Task: estimate the DFT-PBEsol result for ordered Sr0.5Ca0.5TiO3 [P4/mmm, #123].
Answer: a 5.474 angstrom, unit cell dimension c 3.869 angstrom, mass density 4.574 g cm⁻³ and mean nearest-neighbour (NN) spacing 2.094 angstrom

Task: estimate the DFT (r2SCAN) result for ordered Mg0.5Cd0.25Zn0.25Te [P3m1, #156] (remark: doubtful: it includes the strain energy of another functional's geometry).
Answer: enthalpy of formation -0.79 eV atom⁻¹

Task: estimate the DFT-PBE result for B1 ScN.
Answer: Hill shear modulus 155.8 GPa, E_VRH 370.3 GPa, second-order elastic constant C11 386.6 GPa, second-order elastic constant C12 104.2 GPa, second-order elastic constant C44 166.3 GPa and Poisson's ratio (Voigt–Reuss–Hill average) 0.189

Q: What does DFT-PBEsol give for ThGa2 [P6/mmm, #191]?
A: The mean atomic volume is 21.5 Å³/atom.
In the lab, it shows a volume of 22.17 Å³/atom (diffraction).

Q: What does DFT-PBEsol give for Fe [Fm-3m, #225] (remark: doubtful)?
A: The density of states within about 0.2 eV of the Fermi energy is 1.591 states/eV per atom, the Fermi velocity averaged over the Fermi surface is 3.807 10⁵ m/s, the Hill shear modulus is 191.9 GPa, the E_VRH is 479.2 GPa, the second-order elastic constant C11 is 471.2 GPa and the second-order elastic constant C12 is 240.2 GPa.
As measured, Fe (Im-3m) has a shear modulus of 81.4 GPa (293 K) and a Young's modulus of 206 GPa (commercially pure).

Task: estimate the PET-OMat-S (machine-learned potential) result for T2-V5B2Si (-1% biaxial strain parallel to (001)).
Answer: strain energy 3.508 meV atom⁻¹ and mean in-plane stress σ_∥ (positive = tensile) -5.095 GPa

Task: estimate the r2SCAN+D3(BJ) result for Cu2HgSiTe4 [Aem2, #39] (remark: doubtful: it includes the strain energy of another functional's geometry).
Answer: enthalpy of formation -0.10 eV atom⁻¹

Q: What does WC give for ordered Ta0.5Nb0.5O2 [Cmmm, #65]?
A: The density of states within about 0.2 eV of the Fermi energy is 0.485 states/eV per atom.

Task: estimate the EAM (force field) result for Fe2Pt3Ni3 [P4mm, #99].
Answer: Hill shear modulus 53.32 GPa, E_VRH 146.1 GPa, second-order elastic constant C11 264.6 GPa, second-order elastic constant C12 155.0 GPa, second-order elastic constant C13 174.8 GPa and second-order elastic constant C33 184.5 GPa

Task: estimate the DFT-PBEsol result for Sn4Se5S3 [Cm] (-1% biaxial strain in the (010) plane).
Answer: calculated bandgap 0.27 eV

Q: What does MACE-MPA-0 (machine-learned potential) give for Ti4Al2CO [P-3m1, #164]?
A: The Hill shear modulus is 90.39 GPa, the E_VRH is 227.3 GPa, the second-order elastic constant C11 is 250.2 GPa, the second-order elastic constant C12 is 95.04 GPa, the second-order elastic constant C13 is 106.0 GPa and the second-order elastic constant C33 is 298.0 GPa.

Q: What does DFT (r2SCAN) give for CoCr2O4 [F-43m, #216] (-1.5% biaxial strain parallel to (111))?
A: The mean atomic volume is 10.2 Å³/atom.
In the lab, unstrained CoCr2O4 (Fd-3m) shows a volume of 10.34 Å³/atom (diffraction).